First-principles data

| crystal | space group | case | method | remark | V/N [Å³ per atom] | experiment |
|---|---|---|---|---|---|---|
| tetragonal ordered Li₃P₀.₅As₀.₅ | P4/mmm | - | PBE | - | 15.1 | - |
| ferroelectric orthorhombic HfO₂ | - | - | PBEsol | - | 10.9 | HfO2 (P21/c): volume 11.53 Å³/atom (diffraction) |
| Ni4Si3Ge | Pm | -0.75% biaxial strain in the (001) plane | PBE | - | 12.5 | - |
| cubic Fe | Fm3̄m | - | r2SCAN | doubtful | 9.9 | Fe (Im-3m): volume 11.77 Å³/atom (300 K, diffraction) |
| defect chalcopyrite CdGa2Te4 | I-4 | - | r2SCAN | - | 32.8 | volume 31.32 Å³/atom (diffraction) |
| trigonal HgTe | P3₂21 | - | PBEsol | - | 29.9 | HgTe (F-43m): volume 33.70 Å³/atom (diffraction) |
| tetragonal Ti₂SrBaS₆ | P4/mmm | - | PBE | - | 22.2 | - |
| rhombohedral GaInPAs | R3m | (0001) plane strained biaxially by -2.4% | GFN1-xTB (tight binding) | - | 23.7 | - |
| WMo3S4Se4 | P3m1 | +1.5% uniaxial strain along [11-20] | GFN1-xTB (tight binding) | doubtful: it relaxed to a cell whose proportions differ from the given one's by over 8% | 18.7 | - |
| hexagonal ReMo₃S₈ | P6̄m2 | (0001) plane strained biaxially by +0.8% | GFN1-xTB (tight binding) | doubtful: it relaxed to a cell whose proportions differ from the given one's by over 8% | 18.0 | - |
| NbP | I41md | - | PET-OMat-S (machine-learned potential) | - | 16.2 | - |
| PbS | F-43m | - | optB88-vdW | - | 37.6 | PbS (Fm-3m): volume 26.06 Å³/atom (250 K, diffraction) |